Calculated properties

- Ta$_3$Co$_2$Cu (P4/mmm, no. 123): r²SCAN atomic volume 14.1 Å^3/atom
- ordered Hf$_{0.2}$Ti$_{0.8}$N (Immm, no. 71): PET-OMat-S (machine-learned potential) polycrystalline shear modulus in the Voigt-Reuss-Hill approximation 150.7 GPa, isotropic Young's modulus in the Voigt–Reuss–Hill (VRH) scheme 379.4 GPa, polycrystalline Poisson's ratio ν (Hill average) 0.259, polycrystalline longitudinal sound velocity 8.000 km/s, transverse wave speed c$_T$ in a polycrystalline solid 4.562 km/s, θ$_D$ from the mean sound velocity 698.5 K [observed: Hf0.2Ti0.8N (alloy, Fm-3m): Young's modulus 447 GPa (film, Berkovich nanoindentation)]
- GaAl$_2$B$_2$P$_5$ (Imm2, no. 44): r²SCAN atomic volume 16.5 Å^3/atom
- Ag$_3$Te (P6$_3$/mmc, no. 194), (10$\bar{1}$0) surface, 10.7 Å film: HSE calculated E$_g$ 0.32 eV
- Sr$_3$PbTe$_4$ (P4/mmm, no. 123), (110) surface, 6.6 Å film: HSE E$_{vac}$ − E$_{CBM}$ 2.65 eV
- Ir$_7$Co (Fm$\bar{3}$m, no. 225): DFT-LDA electronic DOS in a window of about ±0.4 eV centered on the Fermi energy 1.215 states/eV per atom, maximum local spin moment 0.005 μ_B
- NiAuSn$_4$ (P4/mmm, no. 123), neutral Sn antisite on the Au site, 24-atom cell, from the pure elements: r2SCAN+rVV10 defect formation energy 1.42 eV
- ZrMnZn$_3$Cu (R3m, no. 160): PET-OMat-S (machine-learned potential) polycrystalline shear modulus in the Voigt-Reuss-Hill approximation 52.25 GPa, isotropic Young's modulus in the Voigt–Reuss–Hill (VRH) scheme 133.5 GPa, maximum zone-centre phonon frequency ω$_{max}$ of the modelled cell 313.4 cm⁻¹, mixing enthalpy with respect to F$\bar{4}$3m ZrMnZn$_4$ and F$\bar{4}$3m ZrMnCu$_4$ -29.77 meV per atom, polycrystalline Poisson's ratio ν (Hill average) 0.278, polycrystalline longitudinal sound velocity 4.746 km/s
- Mn2AlB2 MAB phase (Cmmm), Pd substituting for Mn, 1 in 10: GGA-PBEsol electronic DOS in a window of about ±0.4 eV centered on the Fermi energy 0.588 states/eV per atom, spin polarization around the Fermi energy 7.67 %, net magnetic moment of the simulation cell (spin only) 2.279 μ_B, maximum local spin moment 0.636 μ_B
- PbO2 (C2/m), (001) surface, 8.4 Å film: MACE-MPA-0 (machine-learned potential) surface energy 0.67 J m-2
- Mg$_3$ZnGe$_2$O$_8$ (R$\bar{3}$m, no. 166), In-for-Ge substitution, 1 in 4: HSE (remark: doubtful: it includes the strain energy of another functional's geometry) ΔE$_{sub}$ 3.60 eV
- Y$_5$NiSe$_4$ (I4/m, no. 87), S-for-Se substitution, 1 in 12: HSE electronic DOS in a window of about ±0.4 eV centered on the Fermi energy 0.444 states/eV per atom
- CaPdAgSi$_2$ (I$\bar{4}$m2, no. 119): DFT-LDA calculated E$_g$ 0.00 eV
- Ba$_5$Mg (P4/mmm, no. 123), (110) surface, 6.1 Å film: HSE work function φ 2.36 eV
- NbGa (I4$_1$/amd, no. 141): SOGGA electronic DOS in a window of about ±0.2 eV centered on the Fermi energy 0.296 states/eV per atom
- MnFe (P-3m1): MEAM (force field) alloy formation energy referenced to the P6/mmm phases of iron and manganese -88.12 meV per atom